Calculated properties

β-lead(IV) oxide (110) surface, t_film = 7.1 Å / GW (G0W0 from PBEsol) / theoretical band gap: 1.1 eV; vs experiment: bulk PbO2 (β, P42/mnm): optical gap 1.7 eV
BaZrN2 in P4/nmm, (100) surface, 4.1 Å film / LDA / theoretical band gap: 1.5 eV; vs experiment: bulk BaZrN2 (P4/nmm): band gap 1.97 eV (polycrystal, optical absorption edge)
NiSc2Mg in #123 / MGGAC / theoretical band gap: 0.0 eV
Ga2Zn3MgY6 in #8 / HSE06 / theoretical band gap: 0.0 eV
AuPdCa2 in #11 / PBEsol / theoretical band gap: 0.0 eV
CuPtW (100) surface in #129, t_film = 5.5 Å / r²SCAN / theoretical band gap: 0.0 eV
CrBaS2 (100) surface in #129, t_film = 6.8 Å / HISS (remark: doubtful) / theoretical band gap: 1.5 eV
NiCo4 (010) surface in #71, t_film = 5.2 Å / HSE06 / theoretical band gap: 0.0 eV
Bi2GaZr6 (10-10) surface in #189, t_film = 6.6 Å / HSE06 / theoretical band gap: 0.0 eV
CdCsAs in #129 / HSE06 / theoretical band gap: 0.8 eV
Au2Ca4Sr in #11 / HSE12s+SOC / theoretical band gap: 0.0 eV
CuNiZr4 (100) surface in #97, t_film = 9.8 Å / PBEsol / theoretical band gap: 0.0 eV
In4AlPSb4 in I-4m2 / HSE06 / theoretical band gap: 0.6 eV
BiNi2S in #51 / vdW-DF2 / theoretical band gap: 0.0 eV
zinc(II) selenide in #225 / TASK / theoretical band gap: 0.0 eV; vs experiment: ZnSe (F-43m): band gap 2.67 eV (300 K, direct)
CsF2, (001) thin film, around 11 angstroms thick, outermost fluorine swapped out for bromine / r²SCAN / theoretical band gap: 0.0 eV
U2CaSrO8 in #10 / HSE06 / theoretical band gap: 3.6 eV
La4SbTe2Se in #10 / HSE06 / theoretical band gap: 0.0 eV
calcium zirconium oxide (11-20) surface in #161, t_film = 8.4 Å / HSE06 / theoretical band gap: 5.1 eV
Hf3PtS8 in P2/m / HSE12 / theoretical band gap: 2.1 eV
Fe2YGe2 (100) surface in #139, t_film = 5.9 Å / HSE06 / theoretical band gap: 0.0 eV; vs experiment: bulk Fe2YGe2 (I4/mmm): band gap 0 eV (a metal, no gap)
MoTi5Si2 in #115 / EV93 / theoretical band gap: 0.0 eV
In4Rh3 (0001) surface in #166, t_film = 21.7 Å / HSE06 / theoretical band gap: 0.0 eV
InCa3O (11-20) surface in #194, t_film = 10.2 Å / r²SCAN / theoretical band gap: 0.0 eV
GaCdCuS3 (010) surface in #8, t_film = 7.7 Å / LDA / theoretical band gap: 1.2 eV
RhAgCs2F6 in #225 / MS1 / theoretical band gap: 2.2 eV
ZnNiRh4, (100) thin film, approximately 13 Å thick, indexed in the ordered unit cell, with Co on the outermost Ni sites / PBEsol / theoretical band gap: 0.0 eV
Ti5C4O (001) surface in #71, t_film = 15.2 Å / HSE06 / theoretical band gap: 0.0 eV
Cd4HgSTe4 in R3m, (11-20) surface, 9.0 Å film / EV93 / theoretical band gap: 1.5 eV
yttrium orthoaluminate, (010) thin film, approximately 11 Å thick, indexed in the ordered unit cell, with S on the outermost O sites / HISS / theoretical band gap: 3.6 eV
La2Ag2SiSn in #156 / HSE06 / theoretical band gap: 0.0 eV
Al5Cu3NiCo in #99 / PBEsol+SOC / theoretical band gap: 0.0 eV